{"compound": "Ni4Pt4CoFe", "space_group": "P4mm", "method": "DFT (PBEsol)", "volume per atom [A^3/atom]": 12.5}
{"compound": "TiSrH4", "space_group": "R-3m", "system": "pressurized to 8 GPa", "method": "DFT (r2SCAN)", "volume per atom [A^3/atom]": 9.7}
{"compound": "Mo5WN3", "space_group": "P3m1", "method": "DFT (LDA)", "electronic DOS in a window of about ±0.2 eV centered on the Fermi energy [states/eV per atom]": 0.558}
{"compound": "CoMg4STe4", "space_group": "I-4", "method": "DFT (r2SCAN)", "remark": "doubtful", "conduction-band effective mass [mₑ]": 2.45}
{"compound": "MgRuCo2C", "space_group": "P4/mmm", "method": "SevenNet-0 (machine-learned potential)", "frequency of the lowest Γ-point optical mode (negative values denote imaginary frequencies) [cm-1]": 78.34}
{"compound": "C22H17N", "space_group": "C2", "method": "HSE06+D3", "volume per atom [A^3/atom]": 9.6, "observed": "volume = 9.67 Å³/atom (133 K, diffraction)"}
{"compound": "Ni3Cu2Co2", "space_group": "Cm", "method": "SevenNet-l3i5 (machine-learned potential)", "E_f [eV atom⁻¹]": 0.05}
{"compound": "Nb3MnSi2Sn2", "space_group": "P-6m2", "method": "PET-OMat-S (machine-learned potential)", "E_f [eV atom⁻¹]": -0.15}
{"compound": "C14H16Ag2N6O8", "space_group": "P-1", "method": "r2SCAN+D3(BJ)", "calculated bandgap energy [eV]": 3.03}
{"compound": "VCuGa2", "space_group": "P4/mmm", "method": "optB88-vdW", "θ_D from the mean sound velocity [K]": 417.9}
{"compound": "Bi2ScGa", "space_group": "Ama2", "method": "DFT (PBEsol)", "volume per atom [A^3/atom]": 27.9}
{"compound": "Fe8GaC4", "space_group": "I4/m", "system": "on the lattice of Fe8GaN4", "method": "DFT (PBEsol)", "net spin moment [μB/atom]": 0.72}
{"compound": "Cu2Au3Ge", "space_group": "Cmmm", "system": "on the lattice of Cu2Au3Sn", "method": "BEEF-vdW", "calculated bandgap energy [eV]": 0.00}
{"compound": "MnBe3KF9", "space_group": "P-6c2", "method": "PBE+U", "cell length a [Å]": 6.761, "lattice constant c [Å]": 9.936, "observed": "a = 6.661, c = 9.761 Å (benitoite type, X-ray powder diffraction)"}
{"compound": "AlRuCo", "space_group": "P3m1", "method": "DFT (LDA)", "electronic DOS in a window of about ±0.2 eV centered on the Fermi energy [states/eV per atom]": 1.014, "spin polarization P close to the Fermi level [%]": -28.82, "maximum site-projected spin moment [μ_B]": 1.558}
{"compound": "Al3Mn2Ru", "space_group": "P4/mmm", "method": "SevenNet-0 (machine-learned potential)", "E_f [eV atom⁻¹]": -0.45}